Simulation summary

| Formula | Space group | Case | experiment | Method | Remark | Result |
|---|---|---|---|---|---|---|
| TaFePtPd | I-4m2 | +1% biaxial strain in the (001) plane | - | DFT-r2SCAN | - | strain component in the direction normal to (001) -1.084 % |
| NbCoCu4 | F-43m | - | - | DFT-HSE06 | without LO-TO splitting | highest-frequency Γ mode without LO–TO splitting 400 cm-1 |
| SrBe2P2 | I4/mmm | - | - | PET-OMat-S (machine-learned potential) | - | ΔE_f -0.73 eV per atom |
| CaZrBi2 | R-3m | -2.4% uniaxial strain along [1-100] | - | DFT-PBEsol | - | DOS within ~0.2 eV of E_F 0.290 states/eV per atom; average band velocity magnitude at E_F 5.753 10⁵ m/s; E_strained − E_unstrained 2.546 meV/atom; uniaxial stress (tension positive) -1.144 GPa |
| TlCu3S2 | P-3m1 | on the lattice of KCu3S2 | - | DFT-r2SCAN | - | theoretical minimum direct band gap 0.971 eV |
| HfRuI6 | P-31m | biaxially strained by -1.5% in the (0001) plane | - | rVV10 | - | E_strained − E_unstrained 1.724 meV/atom; mean in-plane stress σ_∥ (positive = tensile) -0.540 GPa |
| Pd | R-3m | - | Pd (Fm-3m): volume = 14.71 Å³/atom (diffraction) | PET-MAD-S 1.6 (machine-learned potential) | - | V/N 15.0 Å^3/atom |
| In4B3Sb3As4 | R3m | - | - | vdW-DF-C09 | - | DOS within ~0.4 eV of E_F 0.301 states/eV per atom |
| AlN | F-43m | under uniaxial strain of +4.5% in the [001] direction, other dimensions fixed | - | DFT-r2SCAN | - | E_strained − E_unstrained 19.54 meV/atom; uniaxial stress (tension positive) 13.70 GPa |
| GeTiO4 | P2/c | - | - | DFT-r2SCAN | - | theoretical density 5.247 g/cm3; mean NN distance 1.883 angstrom; unit-cell edge length a 4.448 angstrom; b lattice parameter 5.408 angstrom; unit-cell parameter c 4.855 angstrom; lattice angle β of the conventional cell 91.10 ° |
| HfNbN2 | P-3m1 | - | - | AM05 | - | V/N 10.8 Å^3/atom |
| CaRu2Zn2B | P4/mmm | - | - | DFT-PBEsol | - | ΔE_f -0.21 eV per atom |